First-principles data

NiPS3 (space group C2/m), +3% uniaxial deformation along [100], cell otherwise fixed by HSEsol -> calculated direct band gap 2.818 eV, largest atomic spin magnetic moment 1.490 Bohr magnetons; vs experiment: unstrained NiPS3 (C2/m): band gap 1.6 eV; unstrained NiPS3 (monoclinic layered honeycomb, C2/m): ordered moment 1.05 μB (for Ni, quoted from earlier experiment)
Cu2CoS3 (space group Pmmn), -0.5% axial strain in the [001] direction by r2SCAN -> maximum distance from Cu to its first-shell neighbors 2.299 angstrom
InAl4P2As3 (space group Imm2) by PBEsol -> mean atomic volume 23 A^3/atom
C4H9PO4Se (space group Pc) by HSE06+D3 -> minimum first-shell distance around C 1.089 angstrom, maximum distance from C to its first-shell neighbors 1.312 angstrom
NaNbWO6 (space group P-42_1m), ε_biax = -0.5% in the (001) plane by GW (G0W0 from HSE06) -> calculated direct band gap 4.357 eV
Co2Pd5Ni5 (space group C2/m) by optPBE-vdW -> net magnetization 0.7 μB/atom
In5GaP6 (space group P3m1), ε_biax = +2% in the (0001) plane by r2SCAN -> (0001) out-of-plane strain -0.945 %
Zn2Cd2S3Se (space group Pmm2) by PBEsol -> formation enthalpy -0.7 eV/atom
Y2Pt2O5 (space group P4_2/m) by PBEsol -> bulk modulus 163 GPa
LuYTl6 (space group P4/mmm) by PET-OMAD-S (machine-learned potential) -> bulk modulus 51 GPa
fct CoPt, ε_biax = -2.25% in the (001) plane by MEAM (force field) -> strain energy 14.36 meV per atom, average in-plane stress (tensile positive) -7.835 GPa
Zr2CoGe (space group P2_1/m) by r2SCAN -> mean atomic volume 18 A^3/atom
CaPdPO6 (space group P312), ε_biax = -3.6% in the (0001) plane by TM (remark: doubtful: the average over energy may be far from the value at the Fermi level itself, and can even change the other way) -> density of states within about 0.2 eV of the Fermi energy 0.671 states/eV per atom
Ta2MoSi5C8 (space group R3m) by PET-OMAD-S (machine-learned potential) -> lowest optical-branch frequency at the BZ center (negative for an imaginary mode) 37.55 cm-1
NbPtAl (space group P-62m), lattice parameters set to NbPtIn values by r2SCAN -> density of states within about 0.2 eV of the Fermi energy 0.752 states/eV per atom
COTe (space group R3m) by rVV10 -> mean atomic volume 26 A^3/atom